Q: What does DFT-r2SCAN give for Pt5InGe (space group P4/mmm, tetragonal) ((001) plane strained biaxially by +0.75%)?
A: The cell length a is 4.021 Å, the c-axis lattice parameter is 7.120 Å, the mass per unit volume is 16.77 g cm⁻³, the mean NN distance is 2.613 Å, the minimum first-shell distance around In is 2.843 Å and the longest center-to-vertex distance in the In coordination polyhedron is 2.864 Å.

Q: What does DFT-PBEsol give for Sc3AlO (space group Pm-3m, cubic)?
A: The cell length a is 4.342 Å, the mass per unit volume is 3.608 g cm⁻³ and the mean NN distance is 2.351 Å.

Task: estimate the DFT-r2SCAN result for γ''-NbNi3 (space group I4/mmm, tetragonal) ((001) plane strained biaxially by -1.5%).
Answer: cell length a 3.551 Å, c-axis lattice parameter 7.534 Å, mass per unit volume 9.403 g cm⁻³, mean NN distance 2.511 Å, minimum first-shell distance around Ni 2.511 Å and longest center-to-vertex distance in the Ni coordination polyhedron 2.588 Å
Experiment gives unstrained NbNi3 (I4/mmm) a = 3.62, c = 7.41 Å (diffraction).

Task: estimate the DFT-r2SCAN result for ordered Ga0.75Al0.25N (space group Cm, monoclinic).
Answer: cell length a 11.66 Å, unit-cell parameter b 3.167 Å, c-axis lattice parameter 5.483 Å, mass per unit volume 5.429 g cm⁻³, mean NN distance 1.919 Å and conventional unit-cell parameter β 118.0 °

Q: What does DFT-r2SCAN give for SrCaNi8Sn4 (space group I422) (+1.6% biaxial strain in the (110) plane)?
A: The cell length a is 7.734 Å, the c-axis lattice parameter is 7.875 Å, the mass per unit volume is 7.565 g cm⁻³, the mean NN distance is 2.589 Å, the minimum first-shell distance around Ca is 3.006 Å and the longest center-to-vertex distance in the Ca coordination polyhedron is 3.111 Å.

Q: What does DFT-r2SCAN give for SrBiFeNbO6 (space group R3, rhombohedral)?
A: The cell length a is 5.771 Å, the c-axis lattice parameter is 13.71 Å, the mass per unit volume is 6.818 g cm⁻³, the mean NN distance is 2.063 Å, the minimum first-shell distance around O is 1.899 Å and the longest center-to-vertex distance in the O coordination polyhedron is 2.197 Å.

Task: estimate the DFT-PBEsol result for Ir3RhCo6 (space group P3m1, trigonal).
Answer: cell length a 2.617 Å, c-axis lattice parameter 20.37 Å, mass per unit volume 14.20 g cm⁻³ and mean NN distance 2.490 Å

Q: What does DFT-r2SCAN give for SnGe3Pb6 (space group I-4m2) (-1.5% biaxial strain in the (001) plane)?
A: The cell length a is 4.527 Å, the c-axis lattice parameter is 33.95 Å, the mass per unit volume is 7.540 g cm⁻³, the mean NN distance is 2.793 Å, the minimum first-shell distance around Sn is 2.890 Å and the longest center-to-vertex distance in the Sn coordination polyhedron is 2.890 Å.

Task: estimate the DFT-PBEsol result for YSc2ZnN (space group P4/mmm, tetragonal).
Answer: cell length a 4.383 Å, c-axis lattice parameter 4.689 Å, mass per unit volume 4.760 g cm⁻³ and mean NN distance 2.404 Å

Task: estimate the DFT-r2SCAN result for CuInSn (space group F-43m, cubic).
Answer: cell length a 6.349 Å, mass per unit volume 7.711 g cm⁻³ and mean NN distance 2.749 Å

Q: What does HSE06+D3 give for Xe (space group P63/mmc, hexagonal) (at 8 gigapascals)?
A: The cell length a is 3.743 Å, the c-axis lattice parameter is 6.116 Å, the mass per unit volume is 5.877 g cm⁻³, the mean NN distance is 3.743 Å and the average of the 12 shortest interatomic distances from the Xe site is 3.744 Å.
As measured, Xe (solid, Fm-3m) at ambient pressure has a density of 3.6 g/cm³.

Task: estimate the DFT-r2SCAN result for PtZn8 (space group I4/mmm, tetragonal) ((001) plane strained biaxially by +2%).
Answer: cell length a 8.327 Å, c-axis lattice parameter 3.694 Å, mass per unit volume 9.312 g cm⁻³, mean NN distance 2.694 Å, minimum first-shell distance around Zn 2.694 Å and longest center-to-vertex distance in the Zn coordination polyhedron 2.779 Å